{"formula": "NiClBr", "sg": "R3m", "xc": "rev-vdW-DF2", "a-axis length [Å]": 3.553, "unit-cell parameter c [Å]": 17.57, "density [g/cm3]": 4.514, "mean distance to the closest neighbouring atom [Å]": 2.446}
{"formula": "Pb4SnS3Te2", "sg": "I4mm", "case": "-1% uniaxial strain along [110]", "xc": "LDA", "a-axis length [Å]": 4.280, "unit-cell parameter c [Å]": 30.24, "density [g/cm3]": 7.788, "mean distance to the closest neighbouring atom [Å]": 2.879, "d_min(Pb–first shell) [Å]": 2.819, "distance from lead to the furthest atom in its first coordination sphere [Å]": 3.410}
{"formula": "AuCuSb", "sg": "Pmm2", "case": "(001) in-plane biaxial strain of -1.5%", "xc": "PBEsol", "a-axis length [Å]": 3.990, "cell parameter along the b axis [Å]": 4.147, "unit-cell parameter c [Å]": 6.585, "density [g/cm3]": 11.65, "mean distance to the closest neighbouring atom [Å]": 2.681, "d_min(Au–first shell) [Å]": 2.628}
{"formula": "Ruddlesden–Popper Li2SrNb2O7", "sg": "Cmcm", "case": "-1% uniaxial deformation along [010]", "xc": "PBEsol", "a-axis length [Å]": 18.02, "cell parameter along the b axis [Å]": 5.529, "unit-cell parameter c [Å]": 5.591, "density [g/cm3]": 4.761, "mean distance to the closest neighbouring atom [Å]": 1.998, "d_min(Nb–first shell) [Å]": 1.861, "measured": "Li2SrNb2O7 (Cmcm): a = 18.007, b = 5.598, c = 5.592 Å (diffraction, on the paper's own axes)"}
{"formula": "Pb2Si", "sg": "Imm2", "xc": "r2SCAN", "a-axis length [Å]": 4.502, "cell parameter along the b axis [Å]": 13.66, "unit-cell parameter c [Å]": 6.546, "density [g/cm3]": 7.300, "mean distance to the closest neighbouring atom [Å]": 2.740, "d_min(Pb–first shell) [Å]": 2.689}
{"formula": "vanadium(IV) sulfide (VS2)", "case": "ultrathin sheet", "xc": "PBEsol", "a-axis length [Å]": 3.129, "mean distance to the closest neighbouring atom [Å]": 2.339, "height difference Δz between the highest and lowest atoms [Å]": 2.974, "d_min(V–first shell) [Å]": 2.339, "distance from vanadium to the furthest atom in its first coordination sphere [Å]": 2.339}
{"formula": "GeSb2Se4", "case": "ultrathin sheet", "xc": "rev-vdW-DF2", "a-axis length [Å]": 3.988, "mean distance to the closest neighbouring atom [Å]": 2.785, "height difference Δz between the highest and lowest atoms [Å]": 10.53, "d_min(Sb–first shell) [Å]": 2.797, "distance from antimony to the furthest atom in its first coordination sphere [Å]": 2.998}
{"formula": "SbBN2", "sg": "R3m", "xc": "rev-vdW-DF2", "a-axis length [Å]": 2.905, "unit-cell parameter c [Å]": 17.77, "density [g/cm3]": 6.159, "mean distance to the closest neighbouring atom [Å]": 1.737}
{"formula": "WSSe", "sg": "P-3m1", "xc": "PBE+D3(BJ)", "a-axis length [Å]": 3.216, "unit-cell parameter c [Å]": 12.47, "density [g/cm3]": 8.769, "mean distance to the closest neighbouring atom [Å]": 2.452}
{"formula": "ordered Hf0.5Zr0.5O2", "sg": "P-4m2", "case": "+2% uniaxial deformation along [001]", "xc": "PBE", "a-axis length [Å]": 3.599, "unit-cell parameter c [Å]": 5.360, "density [g/cm3]": 7.982, "mean distance to the closest neighbouring atom [Å]": 2.064, "d_min(Hf–first shell) [Å]": 2.059, "distance from hafnium to the furthest atom in its first coordination sphere [Å]": 2.059}
{"formula": "ordered BaHf0.25Zr0.75O3", "sg": "Im-3m", "xc": "LDA", "a-axis length [Å]": 8.303, "density [g/cm3]": 6.923, "mean distance to the closest neighbouring atom [Å]": 2.244, "d_min(O–first shell) [Å]": 2.064, "distance from oxygen to the furthest atom in its first coordination sphere [Å]": 2.088}
{"formula": "ordered In0.75Ga0.25Te0.5Se0.5", "sg": "P3m1", "case": "-0.5% uniaxial deformation along [1-100]", "xc": "PBE+D3(BJ)", "a-axis length [Å]": 4.090, "unit-cell parameter c [Å]": 16.91, "density [g/cm3]": 5.590, "mean distance to the closest neighbouring atom [Å]": 2.674, "d_min(Ga–first shell) [Å]": 2.605, "distance from gallium to the furthest atom in its first coordination sphere [Å]": 2.689}